First-principles data

PBE+D3(BJ) run on CuSnO2 in P4/nmm, no. 129 finished: volume = 14 Å3/atom
Stillinger-Weber (force field) run on ordered ZnSe0.5Te0.5 in Pmc21, no. 26, Pm atomic arrangement with 67% mixed pairs finished: volume = 26 Å3/atom
MACE-MPA-0 (machine-learned potential) run on CoNi2Cu in Cmmm, no. 65 finished: volume = 11 Å3/atom
CHGNet 0.3.0 (machine-learned potential) run on ordered Mg0.5Zn0.5Cu3 in P4/mmm, no. 123, +0.8% isotropic strain within the (110) plane finished: volume = 13 Å3/atom
MACE-MPA-0 (machine-learned potential) run on Ti5CN4 in C2/m, no. 12 finished: volume = 10 Å3/atom
PET-OMAD-S (machine-learned potential) run on ordered InAs0.25P0.25Sb0.5 in Pm, no. 6, +1% [100] uniaxial strain finished: volume = 30 Å3/atom
MACE-MPA-0 (machine-learned potential) run on WVO4 in Cmmm, no. 65, -1.2% [100] uniaxial strain (remark: doubtful: it relaxed to a cell whose proportions differ from the given one's by over 8%) finished: volume = 11 Å3/atom
GFN1-xTB (tight binding) run on ordered NbW0.5Mo0.5S4 in Pmm2, no. 25, +3% isotropic strain within the (010) plane (remark: doubtful: it relaxed to a cell whose proportions differ from the given one's by over 8%) finished: volume = 17 Å3/atom
PBE run on PdPtGe in Pm, no. 6, -0.8% isotropic strain within the (010) plane finished: volume = 16 Å3/atom
MACE-MPA-0 (machine-learned potential) run on PtNi3GeSi3 in Pm, no. 6, -1.2% [010] uniaxial strain finished: volume = 13 Å3/atom
PBE+D3(BJ) run on 1T'-TaTe2, +0.8% isotropic strain within the (001) plane finished: volume = 26 Å3/atom; vs observed: unstrained TaTe2 (C2/m): volume 26.32 Å³/atom (diffraction)
SevenNet-l3i5 (machine-learned potential) run on SrFeNO2 in P4/mmm, no. 123 finished: volume = 12 Å3/atom
PBE run on Pb2TiRuO6 in P4/mmm, no. 123 finished: volume = 13 Å3/atom
PET-OMat-S (machine-learned potential) run on α-quartz SiO2 in P3221, no. 154, -0.5% isotropic strain within the (0001) plane finished: volume = 13 Å3/atom; vs observed: unstrained SiO2 (P3121): volume 12.58 Å³/atom (diffraction)
PET-MAD-S 1.6 (machine-learned potential) run on Li3SbAs2Cl2 in Fmm2, no. 42, under 3 GPa (remark: doubtful: it relaxed to a cell whose proportions differ from the given one's by over 8%) finished: volume = 19 Å3/atom
PBE+D3(BJ) run on PbAl2SnO6 in P-3m1, no. 164 finished: volume = 12 Å3/atom